monoclinic zinc silicon nitride (ZnSiN<sub>2</sub>) (P2<sub>1</sub>/c) | PET-MAD-S 1.6 (machine-learned potential) (remark: without LO-TO splitting) | highest-frequency Γ mode without LO–TO splitting 915 cm-1
L12 ScAl3 (Pm-3m), +0.75% biaxial strain in the (001) plane | PET-OMat-S (machine-learned potential) (remark: without LO-TO splitting) | highest-frequency Γ mode without LO–TO splitting 326 cm-1
GaS, sheet, +3% biaxial strain in its plane | GGA-PBEsol (remark: doubtful; without LO-TO splitting) | highest-frequency Γ mode without LO–TO splitting 347 cm-1
hexagonal NiMo (P-6m2) | GGA-PBEsol (remark: without LO-TO splitting) | highest-frequency Γ mode without LO–TO splitting 262 cm-1
trigonal Cd<sub>4</sub>Zn<sub>2</sub>SSe<sub>5</sub> (P3m1) | MACE-MPA-0 (machine-learned potential) (remark: without LO-TO splitting) | highest-frequency Γ mode without LO–TO splitting 263 cm-1
tetragonal strontium acetylide (I4/mmm) | r²SCAN (remark: without LO-TO splitting) | highest-frequency Γ mode without LO–TO splitting 1904 cm-1; vs observed: highest zone-centre phonon 1850 cm⁻¹ (powder)
GeSiO4 (Cmmm), +2% biaxial strain in the (001) plane, other dimensions held | GGA-PBEsol (remark: without LO-TO splitting) | highest-frequency Γ mode without LO–TO splitting 828 cm-1
hexagonal PbSn (P6<sub>3</sub>/mmc) | GGA-PBE (remark: without LO-TO splitting) | highest-frequency Γ mode without LO–TO splitting 96 cm-1
GaSBr, sheet, -0.5% biaxial strain in its plane | GGA-PBEsol (remark: without LO-TO splitting) | highest-frequency Γ mode without LO–TO splitting 352 cm-1
rhombohedral Ge<sub>3</sub>Si (R3m), (11-20)-plane biaxial strain: +2.4% | Tersoff (force field) (remark: without LO-TO splitting) | highest-frequency Γ mode without LO–TO splitting 416 cm-1
orthorhombic Ag<sub>5</sub>PS<sub>4</sub>Cl<sub>2</sub> (Amm2), +3.38% [001]/[100] shear strain | r²SCAN (remark: without LO-TO splitting) | highest-frequency Γ mode without LO–TO splitting 511 cm-1
rhombohedral CdHgSeTe (R3m), (0001)-plane biaxial strain: +3% | PET-MAD-S 1.6 (machine-learned potential) (remark: without LO-TO splitting) | highest-frequency Γ mode without LO–TO splitting 152 cm-1
chalcopyrite silver indium disulfide (I-42d) | DFT-LDA (remark: without LO-TO splitting) | highest-frequency Γ mode without LO–TO splitting 322 cm-1
wurtzite cadmium(II) telluride (P6<sub>3</sub>mc) | GGA-PBEsol (remark: without LO-TO splitting) | highest-frequency Γ mode without LO–TO splitting 144 cm-1; vs observed: CdTe (F-43m): highest zone-centre phonon 141 cm⁻¹ (Raman scattering)
cubic LiAg<sub>2</sub>Ga (Fm-3m) | PBE+D3 (remark: without LO-TO splitting) | highest-frequency Γ mode without LO–TO splitting 351 cm-1
hexagonal Ca<sub>3</sub>Ag<sub>3</sub>PSb<sub>2</sub> (P-6) | GGA-PBEsol (remark: without LO-TO splitting) | highest-frequency Γ mode without LO–TO splitting 240 cm-1
rock salt lanthanum monoarsenide | GGA-PBEsol (remark: without LO-TO splitting) | highest-frequency Γ mode without LO–TO splitting 129 cm-1
NbN (Fm-3m) | GGA-PBE (remark: without LO-TO splitting) | highest-frequency Γ mode without LO–TO splitting 375 cm-1
MoS2, sheet, +3.6% biaxial strain in its plane | GGA-PBE (remark: without LO-TO splitting) | highest-frequency Γ mode without LO–TO splitting 440 cm-1
trigonal HfZrTiSe<sub>6</sub> (P3m1) | MACE-MPA-0 (machine-learned potential) (remark: without LO-TO splitting) | highest-frequency Γ mode without LO–TO splitting 222 cm-1
trigonal In<sub>2</sub>GaPAs<sub>2</sub> (P3m1), under uniaxial strain of +3% in the [0001] direction | SevenNet-l3i5 (machine-learned potential) (remark: without LO-TO splitting) | highest-frequency Γ mode without LO–TO splitting 321 cm-1
antifluorite Li2Te (Fm-3m), at 2 GPa | GGA-PBEsol (remark: without LO-TO splitting) | highest-frequency Γ mode without LO–TO splitting 332 cm-1
tetragonal MgCdTe<sub>2</sub> (P-4m2), under uniaxial strain of +2.4% in the [001] direction | GGA-PBEsol (remark: without LO-TO splitting) | highest-frequency Γ mode without LO–TO splitting 258 cm-1
cubic platinum monosilicide (PtSi) (P2<sub>1</sub>3) | GGA-PBE (remark: without LO-TO splitting) | highest-frequency Γ mode without LO–TO splitting 289 cm-1
trigonal CdHgSTe (P3m1), +1.6% biaxial strain in (0001), no Poisson relaxation | r²SCAN (remark: without LO-TO splitting) | highest-frequency Γ mode without LO–TO splitting 246 cm-1
MnP-type nickel monosilicide (Pnma) | GFN1-xTB (tight binding) (remark: doubtful: it relaxed to a cell whose proportions differ from the given one's by over 8%; without LO-TO splitting) | highest-frequency Γ mode without LO–TO splitting 290 cm-1; vs observed: NiSi (Pnma): highest zone-centre phonon 398 cm⁻¹ (film, Raman scattering at room temperature)
tetragonal NaSnFBr<sub>2</sub> (P4/mmm) | GGA-PBEsol (remark: without LO-TO splitting) | highest-frequency Γ mode without LO–TO splitting 217 cm-1
tetragonal ZrSnS<sub>4</sub> (P-4m2) | PET-MAD-S 1.6 (machine-learned potential) (remark: without LO-TO splitting) | highest-frequency Γ mode without LO–TO splitting 382 cm-1
cubic barium metastannate, (110)-plane biaxial strain: -1.2% | GGA-PBE (remark: without LO-TO splitting) | highest-frequency Γ mode without LO–TO splitting 615 cm-1; vs observed: BaSnO3 (cubic perovskite, Pm-3m): highest zone-centre phonon 723 cm⁻¹ (single crystal, LO3 mode, flux-grown, far-IR spectroscopy)
wurtzite AlSb (P63mc) | r²SCAN (remark: without LO-TO splitting) | highest-frequency Γ mode without LO–TO splitting 323 cm-1; vs observed: AlSb (F-43m): highest zone-centre phonon 319 cm⁻¹ (infrared reststrahlen reflectivity)
hexagonal Ge<sub>3</sub>Sn (P-6m2) | DFT-LDA (remark: without LO-TO splitting) | highest-frequency Γ mode without LO–TO splitting 280 cm-1
trigonal CrMoN<sub>2</sub> (P-3m1) | MACE-MPA-0 (machine-learned potential) (remark: without LO-TO splitting) | highest-frequency Γ mode without LO–TO splitting 593 cm-1